Calculated properties

H2VO3 in C2/c by GGA-PBEsol => largest spin moment on one atom 1.145 μB
cubic Cl6Fr2InLi in Fm-3m, neutral lithium-site vacancy, 40-atom cell by HLE17 => largest spin moment on one atom 0.047 μB
triclinic MoN16Pt7 in P1, close pair by r²SCAN (remark: doubtful) => largest spin moment on one atom 0.668 μB, interaction energy of the pair (negative for attraction) -0.349 eV
trigonal Al2AsIn2P3 in P3m1, neutral indium-site vacancy (site 2 of 2), 32-atom cell by LDA => largest spin moment on one atom 0.233 μB
A-type yttrium oxide in P-3m1, substitutional tantalum on the yttrium site, 1 in 18 by r²SCAN (remark: doubtful) => largest spin moment on one atom 0.752 μB
(001)-oriented monoclinic Ge2MoO6 surface in C2/c, 10.6 Å film by HSEsol => largest spin moment on one atom 0.525 μB
trigonal Ba3O9SrTa2 in P-3m1, substitutional rhenium on the tantalum site, 1 in 4 by r²SCAN (remark: doubtful) => largest spin moment on one atom 0.993 μB
ilmenite-type nickel titanate by SCAN (remark: not the ground state) => largest spin moment on one atom 1.657 μB [measured: ordered moment = 2.25 μB (powder, for Ni, neutron diffraction)]